Computed values

In experiments on NbLaO4 (C2/c), the volume is 13.95 Å³/atom (diffraction). r2SCAN meta-GGA gives orthorhombic NbLaO4 in Cmmm, No. 65 a cell volume per atom of 14.8 Å^3/atom.
PET-MAD-S 1.6 (machine-learned potential) gives tetragonal Cd3F2Br4 in I4/mmm, No. 139 a Voigt–Reuss–Hill shear modulus of 8.45 GPa, a Young's modulus (Voigt–Reuss–Hill average) of 23.22 GPa, a C11 of 44.67 GPa, a C12 of 22.64 GPa, a C13 of 11.78 GPa and a C33 of 105.2 GPa.
GGA-PBE predicts that a sheet of MoReTe4 has a density of states N(E) averaged over approximately EF ± 0.2 eV of 0.365 states/eV per atom.
As measured, InAgO2 (3-layer polytype, R-3m) has a highest zone-centre phonon of 614 cm⁻¹ (powder, Raman). DFT-LDA predicts that 2H-InAgO2 (remark: without LO-TO splitting) has a highest optical phonon frequency at Γ of 670 1/cm.
Stillinger-Weber (force field) predicts that trigonal ordered Cd0.5Zn0.5S in P3m1, No. 156 (ε_[1-100] = -2.4%, uniaxial) has a strain energy of 4.381 meV/atom and a uniaxial stress σ (positive in tension) of -2.568 GPa.
r2SCAN meta-GGA gives hexagonal WN2 in P-6m2, No. 187 (+2% strain along the [1-100] axis, no transverse cell relaxation) a lowest Γ-point phonon frequency excluding acoustic modes (imaginary reported as negative) of 547.0 1/cm, an ε∞ (isotropic average) of 13.46 and a long-wavelength refractive index n∞ averaged over polarisation directions of 3.668.
rev-vdW-DF2 gives tetragonal ZnSn2CaSe4 in P4mm, No. 99 a lattice parameter a of 5.116 angstrom, a unit-cell parameter c of 7.911 angstrom, a density of 5.282 g/cc, an average nearest-neighbor distance ⟨dNN⟩ of 2.752 angstrom, a minimum distance from Ca to its nearest neighbors of 2.966 angstrom and a distance from Ca to its farthest first-shell neighbor of 2.966 angstrom.
PET-MAD-S 1.6 (machine-learned potential) predicts that Ge2BiSb3Se8 in C222 has a ΔEf of -0.15 eV atom⁻¹.
GGA-PBEsol predicts that monoclinic ordered Hf0.25Ti0.75Si0.75Ge0.25 in Pm, No. 6 (remark: doubtful: it includes the strain energy of another functional's geometry) has a ΔEf of -0.79 eV atom⁻¹.
GGA-PBEsol predicts that AuBe5-type Cu5Zr has a cell volume per atom of 13.1 Å^3/atom.
As measured, unstrained HfO2 (phase not stated) has a density of 10.1 g/cm³. GGA-PBEsol predicts that ferroelectric orthorhombic HfO2 ((001) in-plane biaxial strain of -2%) has a lattice parameter a of 5.100 angstrom, a unit cell dimension b of 4.898 angstrom, a unit-cell parameter c of 5.090 angstrom, a density of 10.99 g/cc, an average nearest-neighbor distance ⟨dNN⟩ of 2.037 angstrom and a minimum distance from Hf to its nearest neighbors of 2.007 angstrom.
GGA-PBE gives Ti3C2Si in P63/mmc (+0.8% biaxial strain in the (0001) plane) an out-of-plane strain ε⊥ for the (0001) orientation of -0.454 %.